Simulation summary

Within PW91, the indium gallium aluminum sulfide InGaAl2S6 [R3, No. 146] is found to have a calculated band gap of 1.69 eV. Within PBE+D3(BJ), the indium aluminum phosphide InAl5P6 [Cm, No. 8] (on the lattice of GaAl5P6) (remark: doubtful) is found to have an electron effective mass of 0.33 m_e. Within r²SCAN+D3(BJ), SiPCl [P1, No. 1] (+0.8% uniaxial strain along [001]) is found to have a longest distance from Si to its first shell of neighbours of 2.144 Å and a mean transverse strain of -0.114 %. the scandium thallium sulfide ScTlS2 [P63/mmc, No. 194] was studied in rSCAN, where its calculated band gap equals 1.17 eV. Measurements on ScTlS2 (P63/mmc) find a band gap of 1.51 eV (optical). Within DFT (PBEsol), beta-silver(I) telluride (+1.6% biaxial strain in the (010) plane, other dimensions held) (remark: doubtful) is found to have a density of states within about 0.4 eV of the Fermi level of 0.092 states/eV per atom. Within PBE+D3(BJ), GaSb (gallium(III) antimonide) is found to have a Vickers hardness (empirical estimate) of 4.590 GPa, a longitudinal speed of sound in a polycrystal of 4.071 km/s, a transverse speed of sound in a polycrystal of 2.346 km/s and an elastic Debye temperature of 253.1 K. When GaSb (F-43m) is measured, the Knoop hardness is 4.4 GPa, the longitudinal speed of sound is 4.3 km/s, the transverse speed of sound is 2.52 km/s and the Debye temperature is 266 K (referred to 0 K). Within TPSS, wurtzite InN [P63mc] (+1.5% biaxial strain in the (0001) plane) is found to have a volume of 16.3 Å³/atom. In experiments on unstrained InN (P63mc), the volume is 15.39 Å³/atom (diffraction). Within DFT (r2SCAN), SrAg2 [Imma] is found to have a density of states within about 0.2 eV of the Fermi level of 0.349 states/eV per atom.